DFT results

GW (G0W0@r2SCAN) predicts that Mg$_{3}$SeS$_{2}$ (space group Cc, no. 9) (start: r²SCAN) has a calculated energy band gap of 5.11 eV. DFT-r2SCAN predicts that Mg$_{2}$Si (space group Fm-3m, no. 225) has a mean atomic volume of 21.1 Å³/atom. Experiment gives Mg2Si (Fm-3m) a volume of 21.34 Å³/atom (diffraction). r2SCAN, initial state alone predicts that Ga$_{2}$Te$_{3}$ (space group Cc, no. 9) (element: Te) has a mean initial-state Te 3d5/2 core-level binding energy of 571.85 eV and a range of initial-state Te 3d5/2 binding energies across sites of 0.72 eV. DFT-r2SCAN predicts that Ti$_{3}$O$_{5}$ (space group C2/m, no. 12) has a density of 4.28 g/cm^3, a formation energy ΔE$_{cp}$ relative to the most competing phases of 4 meV per atom and an electronic DOS g(E$_{F}$) of 0.25 per eV per atom. Experimentally, it has a density of 4.24 g/cm³ (monoclinic, X-ray density). DFT-r2SCAN gives orthorhombic CZGeS a rigidity modulus of 37 GPa and a Young's modulus E of 97 GPa. r2SCAN+U gives Tb$_{2}$CrSbO$_{7}$ (space group Imma, no. 74) (remark: 4f moments left out; the magnetic order is undecided) a largest local moment of 2.48 μ_B, a μ_0M_s of 0.26 T and an E(lowest non-FM order) − E(FM) of 0.0 meV per magnetic atom. DFT-HSE06 predicts that RbNdS2 (space group R-3m) (remark: 4f levels left out) has a calculated energy band gap of 3.16 eV. r2SCAN+U predicts that Ti$_{2}$V$_{4}$O$_{9}$ (space group P-3c1, no. 165) has a total magnetic moment per atom of 0.00 Bohr magnetons per atom. DFT-r2SCAN predicts that the Sc$_{2}$AlSi$_{2}$(2 1 0) surface (space group P4/mbm, no. 127) has a work function Φ of 4.36 eV. r2SCAN+rVV10 gives barium fluorapatite (Ba$_{5}$(PO$_{4}$)$_{3}$F) a total magnetic moment per atom of 0.00 Bohr magnetons per atom. DFT-r2SCAN predicts that Sr$_{2}$Cu$_{2}$CoO$_{2}$S$_{2}$ (space group I4/mmm, no. 139) has a total magnetic moment per atom of 0.00 Bohr magnetons per atom. derived from HSE06, and from the study of doping limits (r2SCAN, against HSE06's band edges) gives MgInGaTe$_{4}$ (space group I-4, no. 82) a width of the Fermi-level window between the doping limits of 0.76 eV.